crystal  space group  theory  volume per atom [A^3/atom]  measured
strontium aluminum niobate  Fm-3m, cubic  DFT (PBE)  12.1  -
LaAu  Pnma  MACE-MPA-0 (a learned potential that was trained on PBE), at its own relaxed structure and not DFT's  27.9  -
ferroelectric lithium metaniobate  -  RPBE  11.3  volume 10.62 Å³/atom (293 K, diffraction)
tetragonal Mn2B  I4/mcm  DFT-LDA  8.3  volume 9.29 Å³/atom (diffraction)
BiCu3S3  P212121  AM05  18.3  volume 19.26 Å³/atom (diffraction)
Ag2WO4  Pnn2  DFT (PBEsol)  13.2  -
lithium gadolinium tetrafluoride  I41/a, tetragonal  RPBE  13.5  -
trirutile cobalt(II) tantalate  -  HSE06 hybrid DFT  11.4  volume 11.43 Å³/atom (diffraction)
rock salt manganous oxide  -  DFT-LDA  9.9  volume 10.98 Å³/atom (diffraction)
CdTm2S4  Fd-3m, cubic  r2SCAN+rVV10  24.2  -
wurtzite MgTe  P63mc  HSEsol  33.1  volume 33.00 Å³/atom (diffraction)
chalcopyrite CuAlS2  I-42d  DFT (PBEsol)  18.1  volume 18.38 Å³/atom (diffraction)
Bi3CsSe5  Pnma, orthorhombic  DFT (PBEsol)  32.1  volume 32.86 Å³/atom (293 K, diffraction)
AlTiNi2  Fm-3m, cubic  LAK  13.0  -
niobium triselenide  P21/m, monoclinic  vdW-DF3-opt2  21.5  volume 21.39 Å³/atom (diffraction)
B2 OsTi  -  DFT-LDA  14.0  volume 14.61 Å³/atom (diffraction)